With DFT (PBE), we obtain for stibiocolumbite (NbSbO4) (remark: of the electrons alone, at long wavelengths) a refractive index of 2.43 and a birefringence of 0.0403. In the lab, NbSbO4 (Pna21) shows a refractive index of 2.42 (stibiocolumbite, at 589 nm, least principal value).

With r2SCAN meta-GGA, we obtain for Al2ZnO4 spinel (remark: of the electrons alone, at long wavelengths) a refractive index of 1.80 and a birefringence of 0.000. Measurements on Al2ZnO4 (Fd-3m) find a refractive index of 1.8 (gahnite, at 589 nm, approximate value).

With r2SCANh, we obtain for Ta3Ba4LiO12 in P63mc, no. 186 (remark: of the electrons alone, at long wavelengths) a refractive index of 2.04 and a birefringence of 0.0590.

Calculations on Be2SiO4 in R-3 with r2SCAN0 (remark: of the electrons alone, at long wavelengths) yield a refractive index of 1.62 and a birefringence of 0.0145. As measured, it has a refractive index of 1.654 (phenacite, at 589 nm, single listed index) and a size of the birefringence of 0.016 (phenakite, single crystal, at 589 nm).

Calculations on wolframite-type WMgO4 in P2/c, no. 13 with DFT (PBEsol) (remark: of the electrons alone, at long wavelengths) yield a refractive index of 2.10 and a birefringence of 0.226. As measured, it has a refractive index of 2.167 (at 1064 nm, greatest principal value, prisms).

With r2SCAN meta-GGA, we obtain for orthorhombic AlSmO3 (crystal structure from r2SCAN with D4 dispersion) (remark: of the electrons alone, at long wavelengths) a refractive index of 2.02 and a birefringence of 0.0408.

Calculations on orthorhombic BaSi2O5 with RPBE (remark: of the electrons alone, at long wavelengths) yield a refractive index of 1.63 and a birefringence of 0.0283. As measured, it has a refractive index of 1.617 (sanbornite (β, orthorhombic), at 589 nm, single value for biaxial crystal).

With revPBE, we obtain for thortveitite-type Mn2P2O7 (remark: of the electrons alone, at long wavelengths) a refractive index of 1.83 and a birefringence of 0.0499. Experimentally, Mn2P2O7 (C2/m) has a refractive index of 1.695 (at 589 nm).